Calculated properties

Within a hydrogen-like model (on r2SCAN's band mass), tin-site antimony in cassiterite (tin dioxide) (remark: a hydrogen-like estimate) is found to have a donor level below the CBM of 0.03 eV and a deepest defect level measured from the nearest band edge of 0.03 eV.
Within r2SCAN+rVV10, trigonal InSbSe in P-3m1 is found to have a G-modulus of 15 GPa and a modulus of elasticity of 37 GPa.
orthorhombic La3Pt2Zn3 (010) in Cmcm was studied in DFT-r2SCAN, where its E_vac − E_F equals 3.07 eV.
Within DFT-r2SCAN, orthorhombic Zr3CTe in Cmcm is found to have a magnetic moment per atom of 0.00 Bohr magnetons per atom.
tetragonal ZrMn3Pd12 in P4/mmm was studied in DFT-r2SCAN, where its atomic volume equals 15.2 Å³ per atom.
Within rev-vdW-DF2, rhombohedral La2SbI2 in R-3m is found to have a magnetic moment per atom of 0.00 Bohr magnetons per atom.
Within RPBE, hexagonal CsZnBi (11-20) in P-6m2 is found to have a surface formation energy of 0.15 J m-2.
Within DFT (LDA), C15 TaV2 is found to have a G-modulus of 37 GPa and a modulus of elasticity of 104 GPa. Measurements on TaV2 (Fd-3m) find a shear modulus of 47.8 GPa (10 K, resonant ultrasound spectroscopy). Measurements on TaV2 (alloy, Im-3m) find a Young's modulus of 143.8 GPa (295 K, resonant ultrasound spectroscopy).
monoclinic SbB3O6 in C2 was studied in DFT-r2SCAN, where its ρ equals 3.76 g cm⁻³, its signed distance to the hull of all other phases (positive above) equals -26 meV per atom and its E_coh equals 6.10 eV atom⁻¹.
orthorhombic LaFe3Al2 (201) in Cmmm was studied in DFT-r2SCAN, where its surface formation energy equals 1.46 J m-2.
Within band alignment in G0W0 (on r2SCAN's bands), monoclinic HoCrO4Cl (001) in C2/m (remark: 4f levels left out) is found to have an ionization energy (G0W0) of 9.24 eV.
The oxygen interstitial in hexagonal Pd7B3 in P63mc was studied in DFT-r2SCAN (remark: with the framework broken), where its binding energy of a single interstitial O atom equals 0.60 eV.
Within DFT-r2SCAN, hexagonal SrLa23Al72 in P-6m2 is found to have a ρ of 4.02 g cm⁻³, a signed distance to the hull of all other phases (positive above) of 4 meV per atom, an E_coh of 4.12 eV atom⁻¹ and a density of states at the Fermi energy of 0.34 per eV per atom.
rhombohedral Sr9Ca17BeO27 (11-20) in R3m was studied in DFT-r2SCAN, where its surface formation energy equals 1.44 J m-2.
Li5In4 in P-3m1 was studied in DFT-r2SCAN, where its formation energy per atom equals -0.38 eV atom⁻¹.
Within r2SCAN+rVV10, orthorhombic NbCu in Pmmn is found to have a Wulff-averaged surface energy of 2.445 J m-2, a flatness of the minimum-surface-energy crystal shape of 1.01, an elongation of the equilibrium crystal habit of 1.11 and a formation energy of a 5-nanometer particle of 0.409 eV atom⁻¹.
Within r2SCAN+rVV10, a neutral Se vacancy in InGa3Se4 in P63mc (Se-rich) is found to have an E_f of 1.79 eV.
Co2CrAl in Fm-3m was studied in DFT-r2SCAN, where its largest site-resolved magnetic moment equals 1.53 μ_B, its spontaneous magnetization equals 0.77 T, its absolute spin polarisation at the Fermi level equals 97 % and its ferromagnetic stabilization energy relative to the lowest competing magnetic order equals 33 meV per magnetic atom. Measurements on it find a saturation moment per atom of 0.388 μB (at 4.2 or 5 K).
tetragonal HoHfGe in P4/nmm was studied in DFT (LDA), where its ρ equals 10.93 g cm⁻³, its signed distance to the hull of all other phases (positive above) equals 31 meV per atom and its density of states at the Fermi energy equals 0.79 per eV per atom.
orthorhombic Ba2CoO4 in Pnma (ion: Cu, by: interstitial, directions: 1) was studied in a learned potential (on structures that it relaxed and DFT didn't), where its lowest barrier to long-range interstitial Cu migration from a machine-learned interatomic potential equals 0.903 eV.
triclinic La35LuMo6O72 in P1 was studied in DFT-HSE06, where its computed band gap equals 3.71 eV.
Within DFT-r2SCAN, orthorhombic KLuZnSe3 in Cmcm is found to have a magnetic moment per atom of 0.00 Bohr magnetons per atom.
trigonal SrPtTeO6 in P312 was studied in DFT-r2SCAN, where its magnetic moment per atom equals 0.00 Bohr magnetons per atom.
Within DD-RSH-CAM, wurtzite LiBr in P63mc is found to have a computed DD-RSH-CAM band gap of 8.33 eV. As measured, LiBr (rock salt, Fm-3m) has a band gap of 7.6 eV (mostly low-temperature values).